formula; space group; case; theory; remark; result; measured
Pt2Cu; P6_3/mmc; (0001) facet, t_film = 19.7 Å; r2SCAN+D3(BJ)-ATM; doubtful; density of states within about 0.2 eV of the Fermi level 0.900 states/eV per atom; -
Sr2N2I; P-1; Na replacing Sr, 1 of 12 replaced; DFT (PBEsol); doubtful: it relaxed to a cell whose proportions differ from the given one's by over 8%; density of states within about 0.4 eV of the Fermi level 0.416 states/eV per atom; -
HfPt8; I4/mmm; -; DFT (PBEsol); -; bulk modulus 271 GPa; -
RuO2 (ruthenium dioxide); Pa-3; Sb replacing Ru, 1 of 8 replaced; DFT (PBEsol); -; density of states within about 0.4 eV of the Fermi level 0.571 states/eV per atom; -
Tl8Al; C2/m; -; DFT (r2SCAN); -; volume 28.9 Å³ per atom; -
BaZnO2; Pna21; -; PBEsol+D3(BJ); doubtful: it includes the strain energy of another functional's geometry; formation energy -2.18 eV per atom; -
MgTe (magnesium telluride); P4_2/mnm; (100) facet, t_film = 11.6 Å; DFT (r2SCAN); -; electron affinity 3.26 eV; -
Mn2AuC; R-3m; -; PET-OMat-S (machine-learned potential); -; bulk modulus 155 GPa; -
K2P2O5F2; C2/c; Cs substituting for K, 1 in 8; hybrid DFT (HSE06); -; substitution energy 0.16 eV; -
FeCoNi2; P4/mmm; neutral Co vacancy, 32-atom supercell, elemental reference states; DFT (r2SCAN); doubtful: it includes the strain energy of another functional's geometry; formation energy 1.75 eV; -
Sr3Cr2O8; C2; -; r2SCAN+rVV10; -; largest spin moment on one atom 0.817 μB; -
InAt3; C2/m; Hg replacing In, 1 of 8 replaced; PET-MAD-S 1.6 (machine-learned potential); doubtful: it includes the strain energy of another functional's geometry; substitution energy 1.02 eV; -
hcp Ni; P63/mmc; (11-20) surface, 4.9 Å film; DFT (PBEsol); -; "spin polarisation near the Fermi level -86.81 %; largest spin moment on one atom 0.788 μB"; -
Rb2TlBr3; Immm; -; DFT (r2SCAN); -; formation energy -1.74 eV per atom; -
BN; F-43m; Sb substituting for B, 1 in 27; hybrid DFT (HSE06); -; theoretical widest gap near the Fermi level 4.607 eV; undoped BN (zinc blende, F-43m): band gap = 6.1 eV (indirect)
Li3Ba3SbBi2; P-62m; -; DFT (PBEsol); -; bulk modulus 30 GPa; -
HfTa3C2As2; P3m1; (11-20) facet, t_film = 6.6 Å; r2SCAN+SOC; -; density of states within about 0.2 eV of the Fermi level 0.483 states/eV per atom; -
CaPd2NiGa4; R-3m; (10-10) surface, 6.0 Å film; N12; doubtful: it includes the strain energy of another functional's geometry; surface energy 1.25 J/m²; -
MgSc2B6; P6/mmm; -; HSEsol; -; density of states within about 0.2 eV of the Fermi level 0.132 states/eV per atom; -
Pb2Sn2HgS5; Cm; Cl replacing S (site 5 of 5), 1 of 15 replaced; DFT (r2SCAN); -; substitution energy -0.30 eV; -
MnFeNi14; P4/mmm; neutral Ni vacancy (site 3 of 5), 32-atom supercell, elemental reference states; MACE-MPA-0 (machine-learned potential); -; formation energy 1.73 eV; -
Sr2AlNbO6; Fm-3m; Mo substituting for Al, 1 in 4; DFT (r2SCAN); -; "lattice constant a 7.857 Å; mean distance from the doped site to its 6 nearest neighbours 2.013 Å; change in volume per atom 2.704 %"; -
Co2Pt; I4/mmm; -; PBEsol+SOC; -; "density of states within about 0.2 eV of the Fermi level 0.941 states/eV per atom; largest spin moment on one atom 1.707 μB; largest orbital moment on one atom, in size 0.065 μB"; -
MoPt2Se2S3Te; P1; -; CAM-B3LYP; doubtful; theoretical band gap 2.95 eV; -
Fe4ZnGa; C2/m; (100) facet, t_film = 3.5 Å; HISS; -; theoretical band gap 0.00 eV; -
Cd4SnS4Se; R3m; neutral Cd vacancy (site 1 of 4), 30-atom cell; TM; -; density of states within about 0.4 eV of the Fermi level 0.154 states/eV per atom; -
SrMgHfPt2; I-4m2; -; TM; doubtful: it includes the strain energy of another functional's geometry; formation energy -0.65 eV per atom; -
Co2FeAl; Fm-3m; -; r2SCAN+SOC; -; "density of states within about 0.4 eV of the Fermi level 0.360 states/eV per atom; largest spin moment on one atom 2.907 μB; largest orbital moment on one atom, in size 0.039 μB"; CoFe0.5Al0.5 (Pm-3m): ordered moment = 2.68 μB (film, 10 nm, for Fe, 300 K, XMCD sum rules)
Ca2LaGa6; P6/mmm; -; DFT (r2SCAN); -; bulk modulus 59 GPa; -
SrCa3Pt; Pm-3m; neutral Sr-on-Ca antisite, 40-atom cell, from the pure elements; DFT (r2SCAN); -; formation energy 0.16 eV; -
Au8Zn2Sn; C2/m; (100) facet, t_film = 21.2 Å; hybrid DFT (HSE06); -; work function 4.82 eV; -
B2 PdCu; -; Bi replacing Pd, 1 of 16 replaced; SOGGA11; doubtful; density of states within about 0.4 eV of the Fermi level 0.668 states/eV per atom; -